DFT results

Formula, Space group, Case, Method, Calculated band-gap energy [eV], observed
MgO, F-43m, "(110) surface, 4.9 Å film", AM05, 2.54, bulk MgO (Fm-3m): band gap 7.7 eV (approximate)
KSn2SiP3, "Pmc2_1, orthorhombic", -, DFT-PBE, 1.09, -
cristobalite-type GeO2, "P4_12_12, tetragonal", "(001) surface plane, 9.1 Å thin film", HSE03, 3.46, "bulk GeO2 (rutile, P42/mnm): band gap 4.68 eV (10 K, optical absorption)"
TaWMo2, Fm-3m, "(110) surface, 6.7 Å film", DFT-PBE, 0.00, -
PbSnTe2, "R-3m, rhombohedral", "(11-20) surface plane, 9.2 Å thin film", DFT-PBE, 0.74, -
RbGeBrI2, "Cm, monoclinic", -, HSE06@PBE, 0.74, -
KYS2, "R-3m, rhombohedral", "(11-20) surface plane, 4.1 Å thin film", DFT-r2SCAN, 3.55, "KYS2 (R-3m): band gap 4.01 eV (doped, band edge in photoluminescence excitation)"
MoSeTe, -, two-dimensional structure, DFT-r2SCAN, 1.33, -